First-principles data

Crystal	Symmetry	Case	Theory	Remark	Result	experimental value
tetragonal SiO2	I-4m2, No. 119	Bi dopant on a Si site (site 2 of 2), 20% Bi	GGA-PBEsol	-	unit-cell parameter c 12.82 Å; avg. dopant–NN distance (4 neighbors) 2.110 Å; change in cell volume per atom 10.64 %	-
monoclinic Bi3SbSeTe5	Cm, No. 8	2D sheet, 1 layer	DFT-LDA	doubtful	orientationally averaged effective hole mass (harmonic average) 0.644 m₀	-
CoFe	-	(010)-oriented film, about 12 Å thick ({110} on the underlying cubic axes)	GGA-PBEsol	-	net magnetization 2.19 μ_B/atom	-
W2Ti2C3Si	P-3m1	-	r2SCAN meta-GGA	-	density of states within about 0.4 eV of the Fermi energy 0.381 states/eV per atom	-
trigonal YLuO3 (11-20) surface	P3m1, No. 156	3.6 Å film	GGA-PBEsol	-	ionization potential (IP) 4.71 eV	-
wurtzite CdTe (10-10) surface	-	15.7 Å film	DFT-LDA	-	surface energy 0.32 J m-2	-
orthorhombic Ru5Si3 (100) surface	Pbam, No. 55	5.2 Å film	DFT-LDA	-	surface energy 2.88 J m-2	-
RuIrNiCu	Pmm2	-	DFT-LDA	-	density of states within about 0.2 eV of the Fermi energy 1.003 states/eV per atom; mean Fermi speed 3.039 10⁵ m/s	-
C14 TiMn2	-	-	GGA-PBEsol	-	a 4.674 Å; unit-cell parameter c 7.715 Å	a = 4.832, c = 7.93 Å (C14)
stannite Cu2CdSnS4	I-42m, No. 121	-	HSE06 hybrid DFT	doubtful	theoretical width of the largest electronic gap close to EF 1.072 eV	band gap = 1.38 eV
monoclinic ordered Ge0.375Si0.625	Pm, No. 6	neutral native Si interstitial, 32-atom cell	PW91	-	theoretical width of the largest electronic gap close to EF 0.308 eV; theoretical energy gap between occupied and unoccupied states 0.000 eV	-
orthorhombic RhPtNiAl3	Amm2, No. 38	-	GGA-PBEsol	-	E_form -0.88 eV/atom	-